Ni3Si (space group Pm-3m, No. 221) by DFT (r2SCAN) (remark: doubtful) → EPC constant λ 0.124, electron mean free path at 300 K 9.321 nm
NbRh (space group P21/m) by DFT-PBEsol → EPC constant λ 0.589, electron mean free path at 300 K 4.789 nm
Ti3Ge (space group Cmcm) by DFT (r2SCAN) → EPC constant λ 0.406, electron mean free path at 300 K 3.792 nm
TiPtCuAl (space group F-43m, No. 216) by DFT-PBEsol (remark: doubtful) → EPC constant λ 0.483, electron mean free path at 300 K 2.785 nm
Ba2SrNa (space group Cmmm, No. 65), lattice fixed to that of Ba2SrCa by DFT (r2SCAN) → EPC constant λ 0.362, electron mean free path at 300 K 5.658 nm
L21 YPd2Sn, at 2.5 GPa by DFT (r2SCAN) (remark: doubtful) → EPC constant λ 1.746 [expt.: YPd2Sn (Fm-3m) at ambient pressure: electron–phonon coupling constant = 0.7 (polycrystal, by McMillan's formula, inverted McMillan formula from Tc and the Debye temperature)]
V3CN2 (space group Amm2, No. 38) by DFT (r2SCAN) → EPC constant λ 0.309, electron mean free path at 300 K 7.488 nm
TiWSi4 (space group F222) by DFT (r2SCAN) → EPC constant λ 0.281, electron mean free path at 300 K 9.755 nm
Sr5Ga (space group P4/mmm) by DFT (r2SCAN) (remark: doubtful) → EPC constant λ 0.174
TiNbCN (space group Pmm2, No. 25) by DFT-PBEsol (remark: doubtful) → EPC constant λ 1.146, electron mean free path at 300 K 1.494 nm
alpha-WP2 by DFT-PBEsol → EPC constant λ 0.331, electron mean free path at 300 K 6.268 nm
hcp Cd (space group P6_3/mmc, No. 194), uniaxial [11-20] strain of -0.75% by DFT (r2SCAN) (remark: doubtful: the k-mesh, or the interpolation on it, may be too coarse) → EPC constant λ 0.691, electron mean free path at 300 K 11.29 nm [expt.: unstrained Cd (hcp, P63/mmc): electron–phonon coupling constant = 0.38]